First-principles data

* La$_{2}$Pt$_{4}$InSi$_{3}$ (space group P$\bar{4}$m2), neutral indium antisite on the platinum site (InPt) (site 2 of 3), 30 atoms per supercell, pure elements as reference: MACE-MPA-0 (machine-learned potential) energy of formation 1.77 eV
* (10$\bar{1}$0) Fe$_{2}$Co$_{2}$PtNi surface (space group P$\bar{3}$m1), 7.0 Å thick film: HSEsol (remark: doubtful: the cells may differ in a second way, such as a distortion that only some of them made, so their differences needn't come from the stated change) vacuum work function 4.71 eV
* ZrNiSi (space group P4/nmm): DFT (PBEsol) volume 14.8 Å³ per atom
* Ta$_{2}$NbMoC$_{3}$ (space group R3m), zirconium substituting for tantalum (ZrTa) (3-fold site), sublattice concentration 1/8: DFT (PBEsol) mean density of states in a window of roughly ±0.4 eV centred on E$_{F}$ 0.422 states/eV per atom
* (110) TiNiCuAl surface (space group F$\bar{4}$3m), 10.4 Å thick film: PET-OMat-S (machine-learned potential) surface energy γ 1.84 J/m²
* HfTiSSe$_{3}$ (space group Pm): HISS+SOC calculated E$_{g}$ (direct) 0.887 eV
* BaSrPt (space group P3m1): r²SCAN+D3(BJ) calculated energy gap 0.00 eV
* (101) TaW$_{6}$ surface (space group I4/mmm), 9.4 Å thick film: r²SCAN-L mean density of states in a window of roughly ±0.2 eV centred on E$_{F}$ 0.869 states/eV per atom
* MgNi$_{4}$Zn (space group F$\bar{4}$3m), neutral boron interstitial ($\mathrm{B_{i}}$), 24-atom host supercell: DFT (PBEsol) mean density of states in a window of roughly ±0.4 eV centred on E$_{F}$ 0.897 states/eV per atom
* SrMg2P2O8 (space group P-3), (10-11) surface, 11.8 Å film: rMS-RPBEl VBM depth below vacuum 6.27 eV
* Y$_{2}$FeAl$_{2}$Ga$_{4}$ (space group I4/mmm): r2SCAN meta-GGA atomic orbital magnetic moment (most magnetic element) 0.061 μB, ΔE$_{mix}$ vs. Fm$\bar{3}$m Y$_{2}$FeGa$_{6}$ and Fm$\bar{3}$m Y$_{2}$FeAl$_{6}$ -0.198 meV per atom, Poisson's ratio from the Hill-averaged bulk and shear moduli 0.351
* TiTaNi$_{2}$Si$_{4}$ (space group Pmm2): MACE-MPA-0 (machine-learned potential) G$_{VRH}$ 66.89 GPa, E$_{VRH}$ 176.8 GPa, maximum phonon frequency at Γ (simulation cell) 327.1 cm⁻¹, Poisson's ratio from the Hill-averaged bulk and shear moduli 0.321, speed of sound (longitudinal, polycrystalline) 6.000 km s⁻¹, S-wave velocity of the polycrystalline material 3.078 km s⁻¹
* RbLiH$_{2}$Br$_{2}$Cl$_{2}$ (space group C2): PET-MAD-S 1.6 (machine-learned potential) G$_{VRH}$ 6.61 GPa, E$_{VRH}$ 16.85 GPa, maximum phonon frequency at Γ (simulation cell) 1480 cm⁻¹, ΔE$_{mix}$ vs. I222 RbLiH$_{2}$Cl$_{4}$ and I222 RbLiH$_{2}$Br$_{4}$ -3.557 meV per atom, Poisson's ratio from the Hill-averaged bulk and shear moduli 0.274, speed of sound (longitudinal, polycrystalline) 2.832 km s⁻¹
* Zr$_{7}$TaHg$_{8}$ (space group I4/mmm), middle impurity pair: HSE06 hybrid DFT (remark: doubtful: it includes the strain energy of another functional's geometry) E$_{int}$ of the pair (< 0 for attraction) -0.051 eV
* BiMnO3 (space group Pnma), (100) surface, 5.6 Å film: r2SCAN meta-GGA nearest-neighbor distance averaged over all atoms 1.974 Å, vertical distance between the film's topmost and bottommost nuclei 4.556 Å, shortest interatomic distance 1.828 Å
* tetragonal LaTeSe₂O (100) (space group P4/nmm), 8.2 Å thin film: HSE06 hybrid DFT vacuum work function 4.63 eV
* In$_{2}$Ga$_{2}$S$_{3}$Se, freestanding sheet: PBEsol+D3 (remark: doubtful) CBM depth below vacuum 4.26 eV
* SnSTe (space group Pmc2$_{1}$): r²SCAN+D3(BJ) spectral reflectance at 589 nm 34.93 %, n(589 nm) 3.506, extinction coefficient at 589 nm 1.117, n(193 nm) 1.459, extinction coefficient at 193 nm 2.467
* LiTaCoAl (space group F$\bar{4}$3m): HSE06 hybrid DFT speed of sound (longitudinal, polycrystalline) 6.052 km s⁻¹, S-wave velocity of the polycrystalline material 3.627 km s⁻¹, Debye temperature from elastic constants 512.0 K
* Ba$_{2}$Ti$_{13}$O$_{22}$ (space group Cmce): r2SCAN meta-GGA unit-cell edge length a 11.64 Å, cell parameter along the b axis 9.983 Å, lattice constant c 14.08 Å; vs expt.: a = 11.671, b = 10.061, c = 14.12 Å (diffraction, on the paper's own axes)
* Zr$_{5}$Se$_{2}$S$_{2}$ (space group C2/m): SOGGA11 (remark: doubtful: it includes the strain energy of another functional's geometry) ΔE$_{mix}$ vs. I4/m Zr$_{5}$Se$_{4}$ and I4/m Zr$_{5}$S$_{4}$ -0.139 meV per atom
* (001) CaO$_{2}$ surface (space group Immm), 9.1 Å thick film: SCAN+rVV10 CBM depth below vacuum 1.58 eV
* Fe$_{5}$Pt$_{4}$Pd (space group P4/mmm): DFT (PBEsol) volume 13.4 Å³ per atom
* Na$_{2}$H$_{6}$PtO$_{6}$ (space group P$\bar{3}$), freestanding sheet, layer count 1: vdW-DF-cx ΔE$_{f}$ -1.14 eV/atom
* Be$_{2}$La$_{2}$O$_{5}$ (space group C2/c), bromine substituting for oxygen (BrO) (site 3 of 4), sublattice concentration 1/20: r²SCAN+D3(BJ) total spin magnetic moment of the cell 1 μB, maximum site-projected spin moment 0.172 μB
* CsNaTiO$_{3}$ (space group Cmcm), phosphorus substituting for oxygen (PO) (6-fold site), sublattice concentration 1/18: r2SCAN meta-GGA calculated gap between the highest occupied and lowest unoccupied levels 0.898 eV
* (100) W$_{3}$Al$_{8}$ surface (space group C2/m), 4.5 Å thick film: HSE03 calculated energy gap 0.00 eV
* Sr$_{3}$InCrO$_{6}$ (space group R$\bar{3}$c): r²SCAN+rVV10 (remark: not the ground state) maximum site-projected spin moment 2.535 μB
* Ti$_{8}$CO$_{4}$ (space group P$\bar{4}$m2), neutral native titanium interstitial ($\mathrm{Ti_{i}}$), 26 atoms per supercell, pure elements as reference: PET-OMat-S (machine-learned potential) energy of formation 5.49 eV
* (110) Rh$_{5}$Cu surface (space group C2/m), 13.6 Å thick film: DFT (PBEsol) vacuum work function 4.77 eV
* CoAuSn$_{6}$ (space group R$\bar{3}$): SOGGA11 mean density of states in a window of roughly ±0.4 eV centred on E$_{F}$ 0.537 states/eV per atom
* Sc4TiN5 (space group I4/mmm), neutral Sc vacancy (site 1 of 2), 50-atom cell, from the pure elements: r2SCAN meta-GGA energy of formation 6.42 eV